Q: What does DFT (r2SCAN) give for Ba4ZnO (space group Immm)?
A: The cell volume per atom is 36.9 A^3/atom.

Task: estimate the DFT (r2SCAN) result for Mg5Rh6Ge (space group Immm).
Answer: cell volume per atom 14.4 A^3/atom

When Cu2ZnSiS4 (Pmn21) is measured, the volume is 18.26 Å³/atom (296 K, diffraction).
Task: estimate the r2SCAN+rVV10 result for wurtzite-kesterite Cu2ZnSiS4.
Answer: cell volume per atom 17.7 A^3/atom

Task: estimate the DFT (r2SCAN) result for monoclinic BaSr2OsO6(O2) (space group P2/m).
Answer: cell volume per atom 13.8 A^3/atom

Q: What does r2SCAN+rVV10 give for orthorhombic GeBrF (space group Pnma)?
A: The cell volume per atom is 22.5 A^3/atom.

Task: estimate the DFT (r2SCAN) result for rhombohedral Pd3Ag4 (space group R-3m).
Answer: cell volume per atom 16.1 A^3/atom

Experimentally, Zn2Te3O8 (C2/c) has a volume of 14.82 Å³/atom (diffraction).
Task: estimate the r2SCANh result for zincospiroffite (Zn2Te3O8).
Answer: cell volume per atom 14.7 A^3/atom

Task: estimate the DFT (r2SCAN) result for FeB-type ZrGe.
Answer: cell volume per atom 18.8 A^3/atom